ZrO2 (Fm-3m): calculated and measured properties

C12: experiment: 110 GPa (cubic, single crystal, Y2O3-stabilised, 4-20 wt% Y2O3) | calculated: LDA 112.9 GPa; PBE 92.82 GPa; vdW-DF-cx+U 105.3 GPa
C11: experiment: 410 GPa (cubic, single crystal) | calculated: PBE 529.9 GPa; LDA 586.1 GPa; vdW-DF-cx+U 543.9 GPa
Band gap: experiment: 5.8 eV (cubic fluorite, indirect) | calculated: TPSS 3.60 eV; AM05 3.32 eV; PBE 3.49 eV; r²SCAN+rVV10 3.88 eV; LDA 3.37 eV; vdW-DF-cx+U 3.35 eV; PW91 3.49 eV
Poisson's ratio: experiment: 0.31 (cubic, 298 K); 0.32 (cubic, ceramic, cubic form) | calculated: LDA 0.307; vdW-DF-cx+U 0.311
Volume: experiment: 10.99 Å³/atom (diffraction); 11.34 Å³/atom (diffraction) | calculated: vdW-DF-cx+U 10.92 Å³/atom; CHGNet 0.3.0 (machine-learned potential) 11.39 Å³/atom; AM05 10.84 Å³/atom; r²SCAN+rVV10 10.93 Å³/atom; LDA 10.46 Å³/atom
Density: experiment: 5.89 g/cm³ (cubic, single crystal, synthetic gem cubic zirconia); 6.09 g/cm³ (cubic, theoretical (fully dense)) | calculated: LDA 6.52 g/cm³